First-principles data

AlSiSe$_3$ (P$\bar{3}$1m); r2SCAN+rVV10; formation energy from the elements: -0.72 eV/atom
Mg$_2$NiH$_6$ (Fm$\bar{3}$m); PBE; density: 2.88 g cm⁻³; ΔE vs. competing phases: 116 meV atom⁻¹; crystal binding energy relative to isolated atoms: 2.45 eV/atom; DOS at E$_F$: 0.13 per eV per atom
Y$_3$Cu$_2$Ge$_2$O$_4$ (I4/mmm); r2SCAN+rVV10; formation energy from the elements: -2.23 eV/atom
Sr$_2$NiMnO$_6$ (Fm$\bar{3}$m); r2SCAN; formation energy from the elements: -2.15 eV/atom
Rb2WS4 (P21/m); r2SCAN; exothermicity of the O$_2$ uptake reaction: 4.41 eV per molecule; first-step O$_2$ uptake by mass: 22.1 %
Cs$_3$Bi$_2$Br$_9$ perovskite; r2SCAN+rVV10; net magnetic moment μ: 0.00 μB/atom
Cu(OH)F (P2$_1$/c); PBE0; calculated band gap: 4.87 eV
D03 FeCo$_3$; r2SCAN; density: 8.64 g cm⁻³; ΔE vs. competing phases: 29 meV atom⁻¹; crystal binding energy relative to isolated atoms: 4.79 eV/atom; DOS at E$_F$: 0.89 per eV per atom
MnPtF$_6$ (R$\bar{3}$); r2SCAN+U; density: 5.72 g cm⁻³; ΔE vs. competing phases: -39 meV atom⁻¹ [observed: density 5.64 g/cm³ (LiSbF6 type, powder)]
UAsS (P4/nmm); the free ion's multiplets; effective paramagnetic moment μ$_{eff}$ of the isolated f-electron ion at 300 K: 3.8 Bohr magnetons
BaSn (Cmcm); r2SCAN; density: 5.32 g cm⁻³; ΔE vs. competing phases: -60 meV atom⁻¹; crystal binding energy relative to isolated atoms: 3.50 eV/atom; DOS at E$_F$: 0.25 per eV per atom
Al$_2$Cr$_2$S$_5$ (P1); r2SCAN; formation energy from the elements: -1.07 eV/atom
Ti$_4$Nb$_3$Ga (P4/mmm); PBE; V/N: 17.0 Å3/atom
Tb$_4$Nb$_2$O$_{11}$ (P2); PBE (remark: 4f moments left out); net magnetic moment μ: 0.00 μB/atom
Ce$_2$Co$_3$Si (P6$_3$/mmc); PBE; net magnetic moment μ: 0.00 μB/atom
Ni$_5$Sb$_2$ (C2/m); r2SCAN; formation energy from the elements: -0.12 eV/atom [observed: Ni5Sb2 (C2): formation enthalpy -152 kJ/mol]
SrCa$_2$Ti$_2$O$_7$ (I4/mmm); r2SCANh; calculated minimum direct band gap: 3.53 eV; density: 4.28 g cm⁻³; ΔE vs. competing phases: 19 meV atom⁻¹
Mg$_3$CdSe$_4$ (Amm2); r2SCAN+rVV10; net magnetic moment μ: 0.00 μB/atom
PtPb$_4$ (P4/nbm); derived from the RPA on formation and cohesion (on PBEsol's orbitals); RPA-calculated compound formation energy ΔE$_f$ per Pb: -0.18 eV
NaNi$_2$TeO$_6$ (C2); r2SCAN; formation energy from the elements: -1.28 eV/atom
Mn2ScMoO6 (R3); r2SCAN+U; V/N: 11.4 Å3/atom
YRuO3 (Cmcm); r2SCAN; calculated minimum direct band gap: 0.62 eV [observed: YRuO3 (Pnma): band gap 0.07 eV (temperature dependence of resistivity)]
FePO$_4$ (C222$_1$), start: r²SCAN; spin-polarised G0W0@r2SCAN (with PBEsol+U's spin-orbit coupling added); E$_g$ (r²SCAN+G₀W₀+SOC): 4.93 eV; exchange splitting of the conduction band edge from G0W0 on top of r2SCAN including spin-orbit coupling: 0.00 eV; r2SCAN+G0W0+SOC separation between the conduction band edge and the lowest unoccupied d state: 0.00 eV
Zr$_3$Ru$_3$P$_2$S (P$\bar{6}$2m); PBE; net magnetic moment μ: 0.00 μB/atom
KFeS$_2$ (C2/c); PBE; formation energy from the elements: -0.63 eV/atom
K$_2$CrOsO$_6$ (Fm$\bar{3}$m); r2SCAN; net magnetic moment μ: 0.20 μB/atom
Ba$_2$SbCl (Pnma); r2SCAN; net magnetic moment μ: 0.00 μB/atom
AlVO4 (P-1); r2SCAN; V/N: 11.8 Å3/atom
KClO$_4$ (P$\bar{4}$); PBE; net magnetic moment μ: 0.00 μB/atom
Fe$_2$PtGe (I$\bar{4}$m2); r2SCAN; density: 11.64 g cm⁻³; crystal binding energy relative to isolated atoms: 4.85 eV/atom; DOS at E$_F$: 0.369 per eV per atom
β-MgPd$_3$ (Pm$\bar{3}$m); PBE; formation energy from the elements: -0.47 eV/atom
FeH$_2$F$_5$ (C2/c); r2SCAN; density: 2.73 g cm⁻³; ΔE vs. competing phases: 31 meV atom⁻¹; crystal binding energy relative to isolated atoms: 3.82 eV/atom